At the DFT-r2SCAN level, Al at the Si position (AlSi) in Mg2SnSiN4 (space group I-42m) (1 in every 5 substituted) shows a substitution energy E_sub of 1.81 eV.
According to DD-r2SCANH, the neutral O vacancy (VO) (next to 1 Ge and 2 Sn) in ordered Sn0.5Ge0.5O2 (space group C2/m) (periodic cell with 36 atoms) has a calculated largest eigenvalue gap in the neighborhood of the Fermi level of 4.147 eV and a calculated energy of the lowest unoccupied state relative to the highest occupied state of 4.147 eV.
According to DFT-HSE06, a (010)-oriented surface of InGaB2As4 (space group P1) (slab thickness = 5.5 Å) has a calculated minimum vertical band gap of 0.478 eV.
According to DFT-HSE06, Rh at the Mg position (RhMg) in MgCN2 (space group R-3m) (1 in every 16 substituted) has a calculated largest eigenvalue gap in the neighborhood of the Fermi level of 1.714 eV, a calculated energy of the lowest unoccupied state relative to the highest occupied state of 1.304 eV, a total spin magnetic moment of the cell of 1 μ_B and a maximum local spin moment of 0.696 μ_B.
According to HSEsol, a (100)-oriented surface of AgCuIn2Se4 (space group I-42m) (slab thickness = 8.9 Å) has a calculated E_gap of 1.00 eV. In experiments on AgCuIn2Se4 (alloy, I-42d), the band gap is 1.14 eV (film, optical absorption).
According to DFT-PBEsol, the neutral Pd vacancy (VPd) (5-fold site) in CaPd2GeSi (space group P4/nmm) (periodic cell with 30 atoms) has an electronic DOS in a window of about ±0.4 eV centered on the Fermi energy of 0.480 states/eV per atom.
According to DFT-PBEsol, Rh2CoSb (space group I4/mmm) has an electronic DOS in a window of about ±0.4 eV centered on the Fermi energy of 0.801 states/eV per atom, a spin polarisation in the vicinity of the Fermi level of -38.84 % and a maximum local spin moment of 1.601 μ_B. In experiments on it, the ordered moment is 1.95 μB (single crystal, for Co, 25 K, XMCD sum rules).
According to DFT-PBEsol, a (110)-oriented surface of PdNi4 (space group I4/m) (slab thickness = 4.0 Å) has an electronic DOS in a window of about ±0.2 eV centered on the Fermi energy of 1.967 states/eV per atom, a spin polarisation in the vicinity of the Fermi level of -79.66 % and a maximum local spin moment of 0.867 μ_B.